Simulation summary

At the DFT-PBEsol level, HfZrGe2O8 [I-4] ([001] axis strained uniaxially by -1.5%) shows a lattice constant a of 4.877 angstrom, a c lattice constant of 10.35 angstrom, a calculated density of 7.326 g/cm³, a mean nearest-neighbour (NN) spacing of 1.839 angstrom, a distance from zirconium to the closest atom in its first coordination shell of 2.142 angstrom and a longest Zr bond length in the first coordination shell of 2.234 angstrom. At the DFT-r2SCAN level, Ba3SrNb2O9 [P63/mmc] (-0.75% biaxial strain in the (0001) plane) shows a lattice constant a of 5.976 angstrom, a c lattice constant of 16.00 angstrom, a calculated density of 5.564 g/cm³, a mean nearest-neighbour (NN) spacing of 2.155 angstrom, a distance from strontium to the closest atom in its first coordination shell of 2.431 angstrom and a longest Sr bond length in the first coordination shell of 2.431 angstrom. In experiments on unstrained Ba3SrNb2O9 (P63/mmc), a = 6.064, c = 15.38 Å (diffraction). According to DFT-PBE, V8RuSn4Si2 [I-42m] has a lattice constant a of 10.05 angstrom and a c lattice constant of 4.752 angstrom. According to DFT-PBEsol, TaN [P-62m] has a lattice constant a of 5.183 angstrom, a c lattice constant of 2.899 angstrom, a calculated density of 14.40 g/cm³, a mean nearest-neighbour (NN) spacing of 2.078 angstrom and a shortest interatomic distance involving Ta of 2.039 angstrom. Experiment gives TaN (P-62m) a = 5.191, c = 2.906 Å (ε, hexagonal) and a density of 13800 kg/m³ (ε, hexagonal). At the DFT-PBE level, RuCo2NiSi4 [R-3m] shows a lattice constant a of 4.005 angstrom, a c lattice constant of 19.75 angstrom, a calculated density of 7.081 g/cm³, a mean nearest-neighbour (NN) spacing of 2.420 angstrom, a distance from silicon to the closest atom in its first coordination shell of 2.391 angstrom and a longest Si bond length in the first coordination shell of 2.931 angstrom. According to DFT-PBE, BaCd2P2 [P-3m1] (ε_biax = -0.8% in the (0001) plane) has a lattice constant a of 4.415 angstrom, a c lattice constant of 7.640 angstrom, a calculated density of 5.460 g/cm³, a mean nearest-neighbour (NN) spacing of 2.788 angstrom, a distance from barium to the closest atom in its first coordination shell of 3.256 angstrom and a longest Ba bond length in the first coordination shell of 3.256 angstrom. In experiments on unstrained BaCd2P2 (P-3m1), a = 4.402 Å (powder, Guinier X-ray diffraction). According to DFT-PBEsol, Fe3CoPd4Ni4 [Pmm2] (+1.6% biaxial strain in the (001) plane) has a lattice constant a of 3.681 angstrom, a unit cell dimension b of 3.690 angstrom, a c lattice constant of 10.90 angstrom, a calculated density of 9.951 g/cm³, a mean nearest-neighbour (NN) spacing of 2.555 angstrom and a distance from cobalt to the closest atom in its first coordination shell of 2.544 angstrom. At the DFT-PBEsol level, cuprous chromite (CuCrO2) [C2/m] (ε_biax = +1% in the (001) plane) shows a lattice constant a of 4.980 angstrom, a unit cell dimension b of 2.988 angstrom, a c lattice constant of 5.934 angstrom, a calculated density of 5.756 g/cm³, a mean nearest-neighbour (NN) spacing of 1.871 angstrom and a distance from chromium to the closest atom in its first coordination shell of 1.976 angstrom. At the DFT-PBE level, Fe2SSe [P21/m] (-1% uniaxial strain along [100]) shows a lattice constant a of 5.981 angstrom, a unit cell dimension b of 3.295 angstrom, a c lattice constant of 6.608 angstrom, a calculated density of 6.034 g/cm³, a mean nearest-neighbour (NN) spacing of 2.330 angstrom and a distance from iron to the closest atom in its first coordination shell of 2.261 angstrom. According to DFT-PBE, RbCuMnN2 [P-4m2] (at p = 1.5 GPa) has a lattice constant a of 3.590 angstrom, a c lattice constant of 6.321 angstrom, a calculated density of 4.729 g/cm³, a mean nearest-neighbour (NN) spacing of 2.176 angstrom, a distance from manganese to the closest atom in its first coordination shell of 1.990 angstrom and a longest Mn bond length in the first coordination shell of 1.990 angstrom. At the DFT-PBE level, KLaCr2O6 [P4/mmm] (at 4 GPa) shows a lattice constant a of 3.853 angstrom, a c lattice constant of 7.518 angstrom, a calculated density of 5.625 g/cm³, a mean nearest-neighbour (NN) spacing of 2.045 angstrom, a distance from oxygen to the closest atom in its first coordination shell of 1.812 angstrom and a longest O bond length in the first coordination shell of 1.947 angstrom. According to DFT-PBEsol, B31 nickel monosilicide has a lattice constant a of 5.119 angstrom, a unit cell dimension b of 3.350 angstrom, a c lattice constant of 5.508 angstrom, a calculated density of 6.102 g/cm³, a mean nearest-neighbour (NN) spacing of 2.265 angstrom and a distance from silicon to the closest atom in its first coordination shell of 2.265 angstrom. In the lab, NiSi (Pnma) shows a = 5.173, b = 3.338, c = 5.605 Å (diffraction, on the paper's own axes) and a density of 5.86 g/cm³ (B31 (MnP type)). At the PBE+U level, Mg2VFe3O8 [C2/m] shows a lattice constant a of 10.46 angstrom, a unit cell dimension b of 6.022 angstrom, a c lattice constant of 6.037 angstrom and a cell angle beta (conventional cell) of 125.0 °. At the DFT-PBEsol level, Ba3Si4 [P42/mnm] (ε_biax = -0.75% in the (110) plane) shows a lattice constant a of 8.396 angstrom, a c lattice constant of 11.71 angstrom, a calculated density of 4.218 g/cm³, a mean nearest-neighbour (NN) spacing of 2.805 angstrom, a distance from silicon to the closest atom in its first coordination shell of 2.410 angstrom and a longest Si bond length in the first coordination shell of 2.443 angstrom. Experimentally, unstrained Ba3Si4 (P42/mnm) has a = 8.523, c = 11.832 Å. At the DFT-PBE level, a 2D form of MoReSe4 (uniaxial Δa/a0 = +0.75%, with a the shortest lattice vector) shows a lattice constant a of 3.269 angstrom, a unit cell dimension b of 5.771 angstrom, a mean nearest-neighbour (NN) spacing of 2.523 angstrom, a geometric thickness (center to center of the outermost atoms) of 3.563 angstrom, a distance from molybdenum to the closest atom in its first coordination shell of 2.545 angstrom and a longest Mo bond length in the first coordination shell of 2.603 angstrom. At the DFT-PBE level, ZrSi3O8 [R3m] (at 1.5 GPa) shows a lattice constant a of 5.440 angstrom, a c lattice constant of 28.03 angstrom, a calculated density of 2.104 g/cm³, a mean nearest-neighbour (NN) spacing of 1.642 angstrom, a distance from silicon to the closest atom in its first coordination shell of 1.602 angstrom and a longest Si bond length in the first coordination shell of 1.648 angstrom. According to DFT (LDA), sodium ferrite (NaFeO2) [R-3m] has a lattice constant a of 2.855 angstrom, a c lattice constant of 15.22 angstrom, a calculated density of 5.140 g/cm³, a mean nearest-neighbour (NN) spacing of 2.004 angstrom, a distance from iron to the closest atom in its first coordination shell of 1.915 angstrom and a longest Fe bond length in the first coordination shell of 1.915 angstrom. Measurements on it find a = 3.03, c = 15.96 Å (F5_1 type). Measurements on NaFeO2 (phase not stated) find a density of 4.05 g/cm³. According to DFT-PBE, Sc5In2N7 [I4/mmm] (-2% biaxial strain in the (110) plane) has a lattice constant a of 3.220 angstrom, a c lattice constant of 31.59 angstrom, a calculated density of 5.606 g/cm³, a mean nearest-neighbour (NN) spacing of 2.214 angstrom, a distance from indium to the closest atom in its first coordination shell of 2.237 angstrom and a longest In bond length in the first coordination shell of 2.319 angstrom. At the DFT-PBEsol level, MgZnTe2 [R3m] (at 1.5 GPa) shows a lattice constant a of 4.351 angstrom, a c lattice constant of 21.59 angstrom, a calculated density of 4.853 g/cm³, a mean nearest-neighbour (NN) spacing of 2.642 angstrom, a distance from magnesium to the closest atom in its first coordination shell of 2.712 angstrom and a longest Mg bond length in the first coordination shell of 2.753 angstrom. According to PBE+D3(BJ), bayerite (H3AlO3) has a lattice constant a of 4.733 angstrom, a unit cell dimension b of 8.659 angstrom, a c lattice constant of 5.063 angstrom, a calculated density of 2.572 g/cm³, a mean nearest-neighbour (NN) spacing of 1.111 angstrom and a cell angle beta (conventional cell) of 103.9 °. Measurements on H3AlO3 (hexagonal AH3) find a density of 2.42 g/cm³. At the DFT-PBEsol level, Hf2Zr2WC5 [R-3m] (ε_biax = +0.5% in the (0001) plane) shows a lattice constant a of 3.246 angstrom, a c lattice constant of 39.53 angstrom, a calculated density of 10.82 g/cm³, a mean nearest-neighbour (NN) spacing of 2.275 angstrom, a distance from zirconium to the closest atom in its first coordination shell of 2.316 angstrom and a longest Zr bond length in the first coordination shell of 2.328 angstrom. According to DFT-PBE, B2S2Te [I41md] (at 3 GPa) has a lattice constant a of 6.168 angstrom, a c lattice constant of 8.612 angstrom, a calculated density of 4.325 g/cm³, a mean nearest-neighbour (NN) spacing of 1.989 angstrom, a distance from tellurium to the closest atom in its first coordination shell of 2.246 angstrom and a longest Te bond length in the first coordination shell of 2.246 angstrom. According to DFT-r2SCAN, Ta2Nb3C2N3 [Amm2] (ε_biax = +2% in the (001) plane) has a lattice constant a of 2.926 angstrom, a unit cell dimension b of 3.054 angstrom, a c lattice constant of 25.56 angstrom, a calculated density of 10.28 g/cm³, a mean nearest-neighbour (NN) spacing of 2.246 angstrom and a distance from nitrogen to the closest atom in its first coordination shell of 2.206 angstrom. At the DFT-PBEsol level, HfTi6C2N5 [R3m] shows a lattice constant a of 3.027 angstrom, a c lattice constant of 51.81 angstrom, a calculated density of 6.783 g/cm³, a mean nearest-neighbour (NN) spacing of 2.124 angstrom, a distance from hafnium to the closest atom in its first coordination shell of 2.191 angstrom and a longest Hf bond length in the first coordination shell of 2.202 angstrom.